According to PET-OMat-S (machine-learned potential), intermetallic ZrNi$_7$ in P$\bar{6}$m2 (lattice parameters set to NbNi$_7$ values) has a bulk modulus of 206 GPa.

According to HSE, tantalum(IV) oxide (TaO$_2$) in I4$_1$/a (strained +4.5% in shear between [110] and [001]) has a computed smallest direct gap of 1.544 eV, an energy relative to the unstrained cell of 7.763 meV/atom and a shear stress of 4.710 GPa. When TaO2 (P42/mnm) is measured, the band gap is 0.3 eV (film, spectroscopic ellipsometry).

At the PET-OMAD-S (machine-learned potential) level, Rb$_2$GeClBr$_3$ in Immm shows a volume of 34 Å³/atom.

At the HSEsol level, intermetallic Ru$_3$RhCo$_6$ in P3m1 (uniaxial [1$\bar{1}$00] strain of +1.5%) shows a computed band gap of 0.0 eV.

At the GGA-PBEsol level, V$_6$Al$_2$C (vanadium aluminum carbide) in Immm shows a density of states within about 0.2 eV of the Fermi level of 0.713 states/eV per atom.

At the OFR2 level, VCrIr6 in P4/mmm shows a density of states within about 0.2 eV of the Fermi level of 0.688 states/eV per atom, a spin polarisation near the Fermi level of 34.74 % and a largest spin moment on one atom of 1.905 μB.

According to r²SCAN+D3(BJ), SnV$_2$S$_5$Te in P3m1 ((0001)-plane biaxial strain: +1.5%) has a strain normal to the (0001) plane of -1.154 %.

At the PET-OMAD-S (machine-learned potential) level, Cs$_2$Cu$_2$ZrTe$_4$ (cesium copper zirconium telluride) in P1 shows a shear modulus (Hill average) of 7.91 GPa, a Young's modulus (Hill average) of 20.24 GPa, a highest zone-centre vibration of the computed cell of 252.8 cm⁻¹, an energy relative to the C222 order with 100% unlike pairs of 113.2 meV/atom, a Poisson's ratio (Hill average) of 0.279 and a longitudinal speed of sound in a polycrystal of 2.168 km/s.

According to r²SCAN, AuAsSe in P2$_1$/m (at 6 gigapascals) (remark: doubtful) has a density of states within about 0.2 eV of the Fermi level of 0.339 states/eV per atom.

At the GGA-PBEsol level, SrMgZnSi$_2$ (strontium magnesium zinc silicide) in P4$_2$/mmc shows a lowest optical phonon at the zone centre (negative if imaginary) of 81.89 cm⁻¹.

According to LDA, intermetallic Ta$_7$In in Cmmm (at 3 gigapascals) has a density of states within about 0.2 eV of the Fermi level of 0.782 states/eV per atom.

According to SevenNet-0 (machine-learned potential), Zn3InBiSe6 in R3 has an elastic constant C44 of 9.98 GPa, a Poisson's ratio (Hill average) of 0.323, a longitudinal speed of sound in a polycrystal of 2.868 km/s, a transverse speed of sound in a polycrystal of 1.466 km/s and an elastic Debye temperature of 161.1 K.

According to r²SCAN+D3(BJ), LiGaSe2 in Pccm (Pccm order with 50% unlike pairs) has a volume of 23 Å³/atom. When LiGaSe2 (Pna21) is measured, the volume is 22.98 Å³/atom (diffraction).

According to r²SCAN, GePb11 in P31m has a density of states within about 0.4 eV of the Fermi level of 0.348 states/eV per atom.

At the MACE-MPA-0 (machine-learned potential) level, La2Ni2Au in Cmmm (-2.4% biaxial strain in the (001) plane, other dimensions held) shows an energy relative to the unstrained cell of 12.62 meV/atom and a mean in-plane stress, positive in tension of -4.091 GPa.

According to r²SCAN, intermetallic Zn$_2$Ni$_{12}$CuAg in Cmmm has an energy of formation of 0.0 eV/atom.

According to MACE-MPA-0 (machine-learned potential), MgCo2AsP in I4mm has an energy of formation of -0.4 eV/atom.

According to HSE, rock-salt barium monoxide (strained +3% in shear between [001] and [110]) has a computed band gap of 3.3 eV. When unstrained BaO (rocksalt, Fm-3m) is measured, the band gap is 4.0 eV.

At the TASK level, cesium hexafluorotantalate(V) (CsTaF$_6$) in R$\bar{3}$ shows a computed smallest direct gap of 8.059 eV.

According to r²SCAN, intermetallic Nb$_4$Al in Fmmm has a density of states within about 0.2 eV of the Fermi level of 0.913 states/eV per atom.

At the MS-B86bl level, SrMnPtAs$_2$ (strontium manganese platinum arsenide) in F222 shows a net moment of 0.0 μB/atom.

According to HLE16, C$_{13}$H$_{10}$N$_4$S$_5$ in C2 has a hole mass (harmonic mean over directions) of 1.577 m_e.

At the BLYP level, Fe5Si in P-62m (-0.5% biaxial strain in the (0001) plane) shows a net moment of 1.9 μB/atom.

According to GGA-PBEsol, Ir$_6$SnGe (iridium tin germanide) in P4/nbm has an energy of formation of 0.0 eV/atom.